Simulation summary

Task: estimate the LDA result for YSc2InC in P4/mmm.
Answer: computed bandgap 0.0 eV

Q: What does SCAN0 give for Na2MgIBr3 in Immm (at 1.5 GPa)?
A: The computed minimum direct energy gap is 5.783 eV and the median energy of optical transitions is 9.962 eV.

Q: What does optB88-vdW give for BaSrRhGe in R3m?
A: The average DOS within approximately ±0.2 eV of the Fermi level is 1.001 states/eV per atom.

Task: estimate the PBEsol result for Ba6NiAu in P-31c.
Answer: volume per atom 47 Å^3/atom

Task: estimate the r2SCAN result for NiAl4 in I4/m (-2.4% biaxial strain in the (001) plane).
Answer: εzz (z normal to the (001) plane) 1.885 %

Task: estimate the LDA result for zinc blende MnTe (-1.5% biaxial strain in the (111) plane) (remark: doubtful).
Answer: magnetocrystalline anisotropy energy E_MCA (positive favors an easy axis) 0.100 meV atom⁻¹

Q: What does r2SCAN give for CaPdGa in P21/c?
A: The a-axis length is 5.908 Å, the cell length b is 5.797 Å, the c is 7.931 Å, the ρ is 5.779 g/cm³, the mean nearest-neighbour (NN) spacing is 2.657 Å and the β (conventional cell) is 113.8 °.

Task: estimate the PET-MAD-S 1.6 (machine-learned potential) result for V5W2 in R-3m.
Answer: elastic tensor component C44 57.33 GPa, VRH Poisson's ratio 0.367, vL (polycrystal) 4.731 km/s, transverse acoustic velocity vT in polycrystalline form 2.168 km/s and θD^el 300.0 K

Task: estimate the PBEsol result for CuAl2S3I in Cm (+3% uniaxial strain along [100]).
Answer: volume per atom 22 Å^3/atom

Q: What does PET-OMAD-S (machine-learned potential) give for Ru2As3P in Pm?
A: The softest optical mode frequency at q = 0 (negative if unstable) is 126.2 1/cm.

Q: What does SevenNet-0 (machine-learned potential) give for YbZnSbF in P4/nmm (remark: doubtful: it relaxed to a cell whose proportions differ from the given one's by over 8%; without LO-TO splitting)?
A: The ω_max(Γ) is 287 1/cm.

Task: estimate the HISS result for Nb3VAu2 in C2/m (remark: doubtful: it includes the strain energy of another functional's geometry).
Answer: energy per atom referenced to the Amm2 atomic arrangement -0.248 meV atom⁻¹

Task: estimate the LC-ωPBE result for Si in Ia-3 (-3% uniaxial strain along [110]).
Answer: volume per atom 17 Å^3/atom
In the lab, unstrained Si (Ia-3) shows a volume of 18.26 Å³/atom (diffraction).

Q: What does PBEsol give for LaNiCuSi2 in P4/nmm (+1.5% biaxial strain in the (001) plane)?
A: The average DOS within approximately ±0.2 eV of the Fermi level is 0.418 states/eV per atom, the strain energy is 4.197 meV atom⁻¹ and the average in-plane stress (tensile positive) is 2.748 GPa.

Q: What does r2SCAN give for In2O in Imma?
A: The ρ is 7.039 g/cm³, the mean nearest-neighbour (NN) spacing is 2.482 Å, the a-axis length is 6.353 Å, the cell length b is 10.89 Å, the c is 3.349 Å and the average distance from the In site to its 2 nearest neighbors is 2.575 Å.
As measured, In2O (phase not stated) has a density of 6.99 g/cm³.

Task: estimate the HSE06 result for In3Au2P5 in P4/mmm.
Answer: computed bandgap 0.0 eV

Q: What does r2SCAN give for CeCuHf2N4 in Cmcm (+1.6% biaxial strain in the (001) plane)?
A: The magnetization M is 0.1 μB/atom.

Task: estimate the r2SCAN+D3(BJ) result for BaAu2Bi4 in Cmmm.
Answer: a-axis length 4.704 Å, cell length b 18.90 Å, c 4.651 Å, ρ 10.98 g/cm³ and mean nearest-neighbour (NN) spacing 2.977 Å

Task: estimate the HSE06+D3 result for 1T-HfSe2 in P-3m1.
Answer: computed minimum direct energy gap 2.238 eV and hole effective mass mh* harmonically averaged over directions 0.262 mₑ
Experiment gives it a smallest direct gap of 2.02 eV (1T, reflectivity).

Task: estimate the PBEsol result for MgFeCl6 in R-3 (spins ferromagnetic).
Answer: a-axis length 5.905 Å, c 15.95 Å, ρ 3.030 g/cm³ and mean nearest-neighbour (NN) spacing 2.264 Å

Task: estimate the HSE06 result for Ni2Se in Cmcm (-2% uniaxial strain along [001]).
Answer: average DOS within approximately ±0.2 eV of the Fermi level 0.535 states/eV per atom

Q: What does HSE06 give for Ba3Mg3In2Ga in P-62m?
A: The average DOS within approximately ±0.2 eV of the Fermi level is 0.782 states/eV per atom.

Task: estimate the r2SCAN+D3(BJ) result for SeS in P1 (remark: doubtful: it relaxed to a cell whose proportions differ from the given one's by over 8%).
Answer: volume per atom 26 Å^3/atom

Q: What does HISS give for TaVSn2Se8 in P-1?
A: The computed bandgap is 0.0 eV.